Computed values

NiCoIr2Sc4 (R-3m) (2:2 superlattice) was studied in MACE-MPA-0 (machine-learned potential), where its V/N equals 16.4 Å³/atom.

PtFe2Nb (P4/mmm) was studied in MGGAC, where its calculated band gap Eg equals 0.00 eV.

Within r2SCAN, AgCdZn4NiFe (Pmmm) (1:1 superlattice) (remark: doubtful: it includes the strain energy of another functional's geometry) is found to have a formation energy of 0.06 eV/atom.

Within MGGAC, NbTaS4 (P3m1) (2:2 superlattice) is found to have a density of states within about 0.4 eV of the Fermi energy of 0.548 states/eV per atom.

Within r2SCAN, Lu4Sb2BiAs (R-3m) (1 + 1 superlattice) is found to have a V/N of 27.1 Å³/atom.

Within r2SCAN, Ni2Cu2Co (I4mm) is found to have a V/N of 10.9 Å³/atom.

A 2D sheet of ZrSeHI (two monolayers in the same orientation, selenium above zirconium) was studied in HSEsol (remark: doubtful), where its conduction band minimum below the vacuum level equals 2.41 eV.

GaFeRuCr (F-43m) was studied in r2SCAN (remark: doubtful), where its formation energy equals 0.03 eV/atom.

Within BEEF-vdW, ZrHfCrSe (Pmma) (2 + 2 superlattice) (remark: doubtful: it includes the strain energy of another functional's geometry) is found to have a formation energy of -0.28 eV/atom.

cubic BAs (F-43m) was studied in PBEsol, where its absorption edge at α = 10 μm⁻¹ equals 3.345 eV, its reflectivity R(λ = 589 nm) equals 30.37 %, its refractive index n (λ = 589 nm) equals 3.455, its optical extinction coefficient at a wavelength of 589 nm equals 0.000, its refractive index n (λ = 193 nm) equals 2.296 and its optical extinction coefficient at a wavelength of 193 nm equals 3.272. Experimentally, BAs (F-43m) has a refractive index of 3.04 (at 908 nm, Fabry-Perot interference).

Within r²SCAN+D3(BJ), a 2D sheet of VSe2H is found to have a conduction band minimum below the vacuum level of 4.35 eV.

Within PBEsol, GaScYLaC (Pmmm) (1:1 superlattice) is found to have a V/N of 22.2 Å³/atom.

Ga2AlInO4 (R-3m) (1 + 1 superlattice) was studied in mBEEF, where its density of states within about 0.4 eV of the Fermi energy equals 0.072 states/eV per atom.

GaIr3Y2 (R-3m) was studied in r²SCAN+SOC, where its density of states within about 0.4 eV of the Fermi energy equals 0.638 states/eV per atom.

Within HSE06+D3(BJ), a 2D sheet of GaInSe2 (two monolayers in the same orientation, selenium above gallium) is found to have a calculated band gap Eg of 1.88 eV.

Within PBEsol, Mg2RuCu (P4/mmm) is found to have a V/N of 14.7 Å³/atom.

PtIrW2 (Pmm2) (1:1 superlattice) was studied in SevenNet-0 (machine-learned potential), where its V/N equals 15.5 Å³/atom.

Pd2Cu2Ni3Mo (Pmm2) (1:1 superlattice) was studied in HSE06 (remark: doubtful: it includes the strain energy of another functional's geometry), where its formation energy equals 0.20 eV/atom.

Within PET-OMat-S (machine-learned potential), NiCoPt6Fe4 (P4/mmm) (1:1 superlattice) is found to have a G_VRH of 86.60 GPa, a Hill-averaged Young's modulus of 222.9 GPa, a stiffness matrix element C11 of 325.6 GPa, a stiffness matrix element C12 of 51.51 GPa, a stiffness matrix element C13 of 137.3 GPa and a stiffness matrix element C33 of 267.3 GPa.

Within HSE06, W3Mo3Ta2 (Pmmn) (2:2 superlattice) is found to have a formation energy of -0.11 eV/atom.

W5Mo5Nb2 (P2/m) (1:1 superlattice) was studied in HSE06, where its density of states within about 0.4 eV of the Fermi energy equals 0.376 states/eV per atom.

Cs2Cd2PBi (P4mm) was studied in r2SCAN, where its unit cell dimension a equals 4.806 Å, its unit cell dimension c equals 8.922 Å, its mass density equals 5.886 g/cc, its mean NN distance equals 3.145 Å and its Bi–neighbour distance averaged over the 4 closest atoms equals 3.002 Å.

PtNiYB2C (Cmmm) (2:2 superlattice) was studied in r²SCAN+rVV10, where its density of states within about 0.4 eV of the Fermi energy equals 0.362 states/eV per atom.

Within PBEsol, Cr2V (I4/mmm) is found to have a V/N of 11.6 Å³/atom.

Within PBEsol, PdTa2 (I4/mcm) is found to have a reflectivity R(λ = 589 nm) of 60.56 %, a refractive index n (λ = 589 nm) of 3.137, a refractive index n (λ = 193 nm) of 1.710 and an optical extinction coefficient at a wavelength of 193 nm of 2.118.

Within HSEsol+SOC, PtPdV (Pmmm) (1:1 superlattice) is found to have a V/N of 13.7 Å³/atom.

Within WC, Al2GaInN3P (R3m) (1:1 superlattice) is found to have a density of states within about 0.4 eV of the Fermi energy of 0.135 states/eV per atom.

Zn3Ir3Co2 (Pmmn) (2 + 2 superlattice) was studied in PBEsol (remark: doubtful), where its net magnetization equals 0.06 μ_B/atom.

Within r2SCAN, delafossite AlCuO2 (R-3m) is found to have a V/N of 9.9 Å³/atom. In experiments on it, the volume is 10.04 Å³/atom (diffraction).

A15 PdV3 (Pm-3n) was studied in PET-OMAD-S (machine-learned potential), where its V/N equals 13.4 Å³/atom. In the lab, it shows a volume of 14.07 Å³/atom (diffraction).

Within PBEsol, Cu4SmLaMg2 (P-3m1) (2:2 superlattice) is found to have a V/N of 19.5 Å³/atom.

Cu4Ge2Se3S3 (Pmm2) (1 + 1 superlattice) was studied in r2SCAN, where its V/N equals 19.9 Å³/atom.